r²SCAN+D3(BJ)-ATM+SOC run on (001) La3Bi2Te surface in Immm, orthorhombic, 13.8 Å thick film finished: electronic density of states near the Fermi level (within about 0.2 eV) = 0.588 states/eV per atom
optB88-vdW run on (110) Rh5Pt3 surface in P4/mmm, tetragonal, 3.8 Å thick film finished: work function Φ = 5.84 eV
DFT (LDA) run on In5GaP2Sb4 in Pmm2, orthorhombic, substitutional Cd on the In site (Cd_In) (site 4 of 5), 1-in-10 replacement finished: theoretical HOMO-LUMO energy gap ΔEHL = 0.000 eV
BEEF-vdW run on SrTeO4 in P2/c, (001) surface, 10.6 Å film finished: conduction band minimum below the vacuum level = 4.64 eV
DFT-PBEsol run on BaNb2O6 in Pbam, orthorhombic finished: theoretical largest gap near EF = 2.618 eV, theoretical HOMO-LUMO energy gap ΔEHL = 2.618 eV [experiment: BaNb2O6 (C2221): band gap 3.77 eV (powder, diffuse reflectance)]
DFT-PBEsol run on La2IrGe, (100) slab, thickness t ≈ 11 Å (ordered-cell indices), Sc substitution at the outermost La sites finished: theoretical E_gap = 0.00 eV
hybrid DFT (HSE06) run on (010) monoclinic FeAsO4 surface, 12.2 Å thick film (remark: not the ground state) finished: net magnetic moment μ = 0.83 Bohr magnetons per atom
hybrid DFT (HSE06) run on BeAg2SiS4 in I-4, tetragonal, substitutional Ge on the Si site (Ge_Si), 1-in-5 replacement (remark: doubtful: it includes the strain energy of another functional's geometry) finished: substitutional energy = 1.00 eV
rev-vdW-DF2 run on Ge4TeSe3 in Pm-3m, cubic (remark: doubtful: the cell and its end members may not have kept one structure) finished: energy of mixing ΔE_mix (reference states: GeTe and GeSe, both in space group Fm-3m) = 25.67 meV per atom
BEEF-vdW run on CsTi5Se8 in C2/m, monoclinic finished: electronic density of states near the Fermi level (within about 0.4 eV) = 0.733 states/eV per atom
HSEsol run on Ti4AgZn, (110) film, about 8 Å thick, with Li for the outermost Ag (remark: doubtful: the cells may be in different spin or electronic states, so their differences needn't come from the stated change) finished: work function Φ = 3.92 eV
hybrid DFT (HSE06) run on Zn3Ga5 in R-3m, rhombohedral finished: bulk modulus = 61 GPa